DFT results

trigonal Ta3W2Mo [P3m1, No. 156] was studied in PET-MAD-S 1.6 (machine-learned potential), where its volume equals 16.8 Å³/atom.

epsilon-InSe (+0.8% uniaxial strain along [0001]) was studied in PET-OMAD-S+D3(BJ) (machine-learned potential), where its volume equals 27.5 Å³/atom.

Within PBEsol, tetragonal Ba2PtSe [P4/mmm, No. 123] is found to have a volume of 33.4 Å³/atom.

tetragonal VMo7 [P4/mmm, No. 123] was studied in SOGGA11, where its volume equals 15.3 Å³/atom.

Within HSEsol, tetragonal In3GaP4 [P-4m2, No. 115] is found to have a volume of 23.7 Å³/atom.

Within optB88-vdW, trigonal Sr2SeI2 [P-3m1, No. 164] is found to have a volume of 39.2 Å³/atom.

tetragonal Sr2CuO4 [I4/mmm, No. 139] (at 8 GPa) was studied in PET-MAD-S 1.6 (machine-learned potential), where its volume equals 12.3 Å³/atom.

triclinic AgAlSiTeSe3 [P1, No. 1] was studied in PBEsol, where its volume equals 25.3 Å³/atom.

tetragonal Ta2SiP3 [P-4m2, No. 115] was studied in rev-vdW-DF2, where its volume equals 15.1 Å³/atom.

monoclinic Ba2BiTaO6 [C2/m, No. 12] was studied in MACE-MPA-0 (machine-learned potential), where its volume equals 16.3 Å³/atom.

Within PBEsol, orthorhombic In2Al2NP3 [Pmm2, No. 25] is found to have a volume of 19.8 Å³/atom.

tetragonal Hf2ZnIn [P4/mmm, No. 123] was studied in HISS, where its volume equals 19.7 Å³/atom.

triclinic LiAgIn2Se3S [P1, No. 1] was studied in HSE06, where its volume equals 26.4 Å³/atom.

triclinic Sb4O7 [P-1, No. 2] was studied in PBEsol, where its volume equals 14.6 Å³/atom.

Within LDA, monoclinic ZnAl2GeN4 [Pm, No. 6] is found to have a volume of 10.7 Å³/atom.

Within LDA, tetragonal AlAs [P4_2/mnm, No. 136] is found to have a volume of 23.5 Å³/atom. Measurements on AlAs (F-43m) find a volume of 22.67 Å³/atom (diffraction).

SrLaPd2 [P4/mmm] was studied in WC, where its volume equals 24.3 Å³/atom.

Within PBEsol, tetragonal MgPdAu6 [I4/mmm, No. 139] is found to have a volume of 16.6 Å³/atom.

Pd3Pt3Ag2 [C2/m] was studied in PBEsol, where its volume equals 15.1 Å³/atom.

tetragonal Cd2SSe [I4_1/amd, No. 141] (-1.5% biaxial strain in the (001) plane) was studied in HSE06, where its volume equals 21.3 Å³/atom.

Within HSE06, stannite Ag2ZnSiS4 is found to have a volume of 21.0 Å³/atom.

Within HSE06, monoclinic SnNb2O6 [C2/c, No. 15] is found to have a volume of 13.0 Å³/atom. In the lab, it shows a volume of 12.87 Å³/atom (diffraction).

Within CAM-B3LYP, rhombohedral Pb4CdSTe4 [R-3m, No. 166] (at 8 GPa) is found to have a volume of 28.5 Å³/atom.

Within HSE06, monoclinic Mg2NaInSe4 [Cm, No. 8] is found to have a volume of 28.3 Å³/atom.

orthorhombic TiNi5 [Cmmm, No. 65] (-2% uniaxial strain along [001]) was studied in LDA, where its volume equals 10.6 Å³/atom.

tetragonal Sn2SSe [I4_1/amd, No. 141] (at 2 GPa) was studied in vdW-DF2, where its volume equals 28.2 Å³/atom.

monoclinic Cs2HOCl [P2_1/m, No. 11] was studied in MACE-MPA-0 (machine-learned potential), where its volume equals 29.9 Å³/atom.

Within vdW-DF-cx, hexagonal Mn2N [P6_3/mmc, No. 194] (+1.2% biaxial strain in the (0001) plane) is found to have a volume of 8.7 Å³/atom.

Within r2SCAN, orthorhombic K2EuCdBiSb [I2_12_12_1, No. 24] is found to have a volume of 37.0 Å³/atom.

tetragonal RuCoNiAl3 [P4mm, No. 99] (-1% biaxial strain in the (110) plane) was studied in PBEsol, where its volume equals 11.9 Å³/atom.

Within r2SCAN, cubic Cs2SrCdBr6 [Fm-3m, No. 225] is found to have a volume of 38.0 Å³/atom.

Within PET-OMAD-S (machine-learned potential), tetragonal In3BN2P2 [P-4m2, No. 115] (-1.5% biaxial strain in the (001) plane) is found to have a volume of 16.3 Å³/atom.